Calculated properties

Crystal & Space group & Functional & V/N [Å³/atom] & experiment \\
\hline
RbTiO(PO4) & Pna21 & BLYP & 14.8 & volume = 13.91 Å³/atom (293 K, diffraction) \\
Ba8Sn4S15 & Pca2_1 & r2SCANh & 29.4 & - \\
MnP-type platinum monosilicide & - & hybrid DFT (HSE06) & 14.9 & volume = 14.95 Å³/atom (diffraction) \\
hexagonal chromium(I) hydride & - & r2SCAN+D4 & 7.7 & - \\